DFT-PBE predicts that ordered Ba0.5Sr0.5HfO3 (space group P4/mmm) has a theoretical density of 7.787 g/cm³, a mean nearest-neighbour distance of 2.247 Å, an a-axis lattice constant of 4.166 Å, a c-axis lattice parameter of 8.331 Å and an average Hf-site bond length (6 nearest neighbors) of 2.083 Å.
DFT-PBEsol predicts that ordered In0.25Ga0.25Al0.5Sb0.25As0.75 (space group Amm2) has a reciprocal of the direction-averaged inverse hole effective mass of 0.113 m_0.
DFT-PBEsol predicts that Ta4VCr2N7 (space group C2/m) (remark: doubtful) has a theoretical density of 11.91 g/cm³, a mean nearest-neighbour distance of 2.082 Å, an a-axis lattice constant of 9.549 Å, a b of 4.258 Å, a c-axis lattice parameter of 6.769 Å and a conventional unit-cell parameter β of 98.17 degrees.
PET-OMAD-S (machine-learned potential) predicts that ZnO ((11-20)-plane biaxial strain: -1.5%) has a volume of 11.7 Å3/atom. In the lab, unstrained ZnO (P63mc) shows a volume of 11.90 Å³/atom (298 K, diffraction).
PET-OMat-S (machine-learned potential) predicts that Rb4CrPtF12 (space group R-3m) (remark: without LO-TO splitting) has a highest-frequency Γ mode without LO–TO splitting of 618 cm⁻¹.
DFT-r2SCAN predicts that CoNiAl2 (space group Fm-3m) has a near-Fermi-level density of states (DOS, window half-width ≈ 0.2 eV) of 0.208 states/eV per atom, an average v_F of 8.814 10⁵ m/s, a spin polarisation in the vicinity of the Fermi level of 42.99 %, a Voigt–Reuss–Hill shear modulus of 113.5 GPa, an E_Hill of 279.4 GPa and a C11 of 278.3 GPa.
revPBE gives HfTiNbN3 (space group I4mm) ((110)-plane biaxial strain: +3%) a near-Fermi-level density of states (DOS, window half-width ≈ 0.2 eV) of 0.355 states/eV per atom.
RPBE gives Na3Li3P2 (space group P3m1) a reciprocal of the direction-averaged inverse hole effective mass of 0.479 m_0.
PET-OMat-S (machine-learned potential) gives TiWTaC3 (space group C2/m) a Voigt–Reuss–Hill shear modulus of 177.5 GPa, an E_Hill of 445.4 GPa, a maximum phonon frequency at Γ (simulation cell) of 690.9 cm⁻¹, a relative energy vs. Imm2 ordering of 4.587 meV per atom, a Voigt-Reuss-Hill Poisson ratio ν_VRH of 0.255 and a polycrystalline longitudinal sound velocity of 6.794 km/s.
DFT-PBEsol gives ordered Sc0.5Ga0.5N (space group P4/mmm) (remark: doubtful) a Voigt–Reuss–Hill shear modulus of 139.2 GPa, an E_Hill of 341.1 GPa, a C11 of 425.4 GPa, a C12 of 73.15 GPa, a C13 of 131.7 GPa and a C33 of 336.4 GPa.
MACE-MPA-0 (machine-learned potential) predicts that Hf2VN3 (space group P-3m1) ((11-20)-plane biaxial strain: -2.4%) has a volume of 10.4 Å3/atom.
SevenNet-l3i5 (machine-learned potential) gives BiVO4 (space group Cmmm) (in the BiNbO4 lattice) (remark: without LO-TO splitting) a highest-frequency Γ mode without LO–TO splitting of 469 cm⁻¹. In the lab, unstrained BiVO4 (monoclinic, C2/c) shows a highest zone-centre phonon of 825 cm⁻¹ (powder, Raman spectroscopy).
SevenNet-0 (machine-learned potential) gives ordered AlP0.5As0.5 (space group P-4m2) a Voigt–Reuss–Hill shear modulus of 35.94 GPa, an E_Hill of 94.19 GPa, a C11 of 134.4 GPa, a C12 of 43.34 GPa, a C13 of 66.41 GPa and a C33 of 124.1 GPa.
DFT-PBEsol gives Cu4Mn4PAs3 (space group Amm2) (+2% biaxial strain in the (001) plane, other dimensions held) (remark: not the ground state) a near-Fermi-level density of states (DOS, window half-width ≈ 0.4 eV) of 0.633 states/eV per atom, a spin polarisation in the vicinity of the Fermi level of -14.94 %, a maximum local spin moment of 3.051 Bohr magnetons and an energy difference ΔE with respect to the unstrained lattice of 4.462 meV per atom.
DFT-PBEsol predicts that SrPb3S2Se2 (space group R-3m) has an a-axis lattice constant of 4.262 Å, a c-axis lattice parameter of 41.78 Å, a theoretical density of 7.058 g/cm³ and a mean nearest-neighbour distance of 3.003 Å.
GW (G₀W₀@PBE) gives anti-La2O3-type Mg3Sb2 (remark: doubtful: the k-points may have missed a band edge, or a crossing of bands) a theoretical electronic band gap of 0.54 eV. As measured, it has a band gap of 0.8 eV.
AM05 gives ordered Hf0.25Zr0.75O2 (space group Pmm2) ((010)-plane biaxial strain: +1.5%) a theoretical E_g^dir of 4.042 eV.
DFT-PBE gives VNbO4 (space group P-4m2) a ΔE_f of -2.38 eV atom⁻¹.
DFT (LDA) gives Fe2OSe (space group P4/mmm) (remark: not the ground state) a near-Fermi-level density of states (DOS, window half-width ≈ 0.2 eV) of 1.007 states/eV per atom, an average v_F of 3.000 10⁵ m/s, a spin polarisation in the vicinity of the Fermi level of -52.74 % and a maximum local spin moment of 2.612 Bohr magnetons.
PET-OMat-S (machine-learned potential) gives ordered Mg0.5Zn0.5Se (space group P3m1) (remark: without LO-TO splitting) a highest-frequency Γ mode without LO–TO splitting of 280 cm⁻¹.
DFT-PBE predicts that SiO2 (space group P2_12_12_1) ((100)-plane biaxial strain: +0.75%) has an a-axis lattice constant of 7.109 Å, a b of 7.241 Å, a c-axis lattice parameter of 7.242 Å, a theoretical density of 2.141 g/cm³, a mean nearest-neighbour distance of 1.625 Å and a shortest bond length from O to its first coordination sphere of 1.625 Å. Experimentally, SiO2 (P212121) has a = 7.09, b = 7.22, c = 7.3 Å (diffraction, on the paper's own axes). Experimentally, unstrained SiO2 (β-tridymite, P212121) has a density of 2.239 g/cm³ (428 K).
MACE-MPA-0 (machine-learned potential) gives 3R-LaCuO2 a ΔE_f of -2.48 eV atom⁻¹.
DFT-PBEsol gives Sr2InSbO6 (space group P4/mmm) a softest optical mode frequency at q = 0 (negative if unstable) of 29.16 cm⁻¹.
DFT-PBEsol gives Zn3Sb2 (space group Pn-3m) a volume of 24.4 Å3/atom.